At the DFT-r2SCAN level, ZnF2 (Fm-3m) shows a formation energy of -2.44 eV per atom. Experimentally, ZnF2 (P42/mnm) has a formation enthalpy of -764.4 kJ/mol, or -2.641 eV/atom (298 K, fluorine bomb calorimetry).

According to PET-OMat-S (machine-learned potential), PtCu (No. 38) has a volume of 14.7 Å³ per atom.

At the CHGNet 0.3.0+D3(BJ) (machine-learned potential) level, Ba₂ZrTiO₆ (No. 123) (at 12 GPa) shows a volume of 13.2 Å³ per atom.

According to SCAN, PbSnSeTe (No. 123) (ε_biax = +3% in the (001) plane) has a volume of 32.6 Å³ per atom.

At the DFT-HSE06 level, LaCoAsO (No. 129) (at 4 GPa) shows a net magnetic moment of 0.18 μB per atom. When LaCoAsO (P4/nmm) at ambient pressure is measured, the saturation moment per atom is 0.115 μB (ceramic, magnetisation).

At the PBE+D3(BJ) level, Hf2S3Se (P3m1) (+1.5% biaxial strain in the (0001) plane) shows a hole mass (harmonic mean over directions) of 0.311 m_e, an energy relative to the unstrained cell of 4.271 meV/atom and a mean in-plane stress, positive in tension of 2.296 GPa.

At the PET-OMat-S (machine-learned potential) level, Sc₂GeHfO₆ (No. 148) (at 3 GPa) shows a volume of 13.2 Å³ per atom.

At the DFT-PBEsol level, Au2Ag3In5Sn2 (Cm) shows a density of states within about 0.4 eV of the Fermi level of 0.367 states/eV per atom.

According to DFT (LDA), a two-dimensional (2D) nanosheet of GeBi₂STe₃ (εyy = +4.5%, other strain components zero, y in-plane and ⊥ shortest lattice vector) (remark: doubtful) has an electron affinity of 5.53 eV.

According to DFT-PBE, PTaO₄ (No. 63) (at the lattice parameters of PVO₄) (remark: without LO-TO splitting) has a highest zone-center phonon frequency of 1067 cm⁻¹.

At the DFT-PBEsol level, MoP (molybdenum monophosphide) (No. 109) shows an elastic constant C13 of 167.6 GPa, an elastic constant C33 of 326.5 GPa, an elastic constant C44 of 111.8 GPa, a Poisson's ratio (Hill average) of 0.284, a longitudinal speed of sound in a polycrystal of 7.345 km/s and a transverse speed of sound in a polycrystal of 4.036 km/s.

At the DFT-PBEsol level, CSi₉ (No. 160) shows a volume of 18.1 Å³ per atom.

According to DFT (LDA), Ru₂Co₂Ni (No. 160) (remark: doubtful: it includes the strain energy of another functional's geometry) has a formation energy of 0.18 eV per atom.

According to DFT-PBEsol, ordered Sn₀.₁Si₀.₉ (No. 160) has a volume of 21.3 Å³ per atom.

At the HSEsol level, SrAl₂PbO₆ (No. 44) shows a computed smallest direct gap of 1.289 eV.

According to DFT-PBE, Sr3SiS (P3m1) (at 2 GPa) has a volume of 31.7 Å³ per atom.

At the PET-OMat-S (machine-learned potential) level, LiAgB₂Ge₂ (No. 164) shows a lowest optical phonon at the zone centre (negative if imaginary) of -50.52 cm⁻¹.

At the GFN1-xTB (tight binding) level, TiMoS₄ (No. 187) (+2.25% shear, axes [112̄0] and [11̄00]) shows an energy relative to the unstrained cell of 1.232 meV/atom and a shear stress of 1.004 GPa.

According to SevenNet-l3i5+D3(BJ) (machine-learned potential), Mg₄CaO₅ (No. 71) has a formation energy of -2.82 eV per atom.

At the SevenNet-0 (machine-learned potential) level, Pb₂ZrHfO₆ (No. 99) shows a volume of 14.9 Å³ per atom.

According to SevenNet-0 (machine-learned potential), NiAgCu2 (P2) has a bulk modulus of 130 GPa.

According to WC, Zr2Al (I4/mcm) (+1% biaxial strain in the (001) plane, other dimensions held) has a density of states within about 0.2 eV of the Fermi level of 1.167 states/eV per atom.

According to PBE0@PBE, Zn₃SiO₅ (No. 129) (ε_biax = -1% in the (001) plane) has a computed band gap of 4.25 eV.

At the PET-OMat-S (machine-learned potential) level, IrCo7 (P-6m2) (+1.5% biaxial strain in the (0001) plane) shows a volume of 11.7 Å³ per atom.

According to PET-OMat-S (machine-learned potential), Ti₅C₂N₃ (No. 139) has a volume of 9.8 Å³ per atom.

According to DFT (LDA), wurtzite ZnO (P63mc) (remark: without LO-TO splitting) has a highest zone-center phonon frequency of 553 cm⁻¹. Measurements on ZnO (P63mc) find a highest zone-centre phonon of 551.7 cm⁻¹ (single crystal, 10 K, inelastic neutron scattering).

According to HSE06@PBE, ordered Ga₀.₇₅Al₀.₂₅N (No. 6) (at 4 GPa) has a computed band gap of 3.89 eV. Experiment gives Ga0.75Al0.25N (alloy) an optical gap of 4.2 eV (film, nanostructure, 10 K, approximate absorption edge, waveguide layer in GaN quantum dot heterostructure, photoluminescence excitation).

At the DFT-PBE level, Al₈P₂As₃Sb₃ (No. 156) (-2.4% [0001] uniaxial strain) shows an energy relative to the unstrained cell of 5.567 meV/atom and a uniaxial stress, positive in tension of -2.904 GPa.

According to MACE-MPA-0 (machine-learned potential), SrSnO₃ (strontium tin oxide) (No. 148) (under uniaxial strain of -3% in the [0001] direction, other dimensions fixed) has an energy relative to the unstrained cell of 6.271 meV/atom and a uniaxial stress, positive in tension of -4.512 GPa.

According to DFT-PBE, Zr₃Ta₃Pb₄ (No. 38) has a lattice constant a of 3.682 Å, a lattice constant b of 10.96 Å, a lattice constant c of 11.11 Å, a density of 12.20 g/cm³ and a mean distance to the nearest neighbour of 2.910 Å.

At the rSCAN level, MnCl2 (Fm-3m) (remark: not the ground state) shows a net magnetic moment of 1.67 μB per atom.

At the PET-OMAD-S (machine-learned potential) level, Ag₅InSn₂ (No. 25) shows a formation energy of -0.01 eV per atom.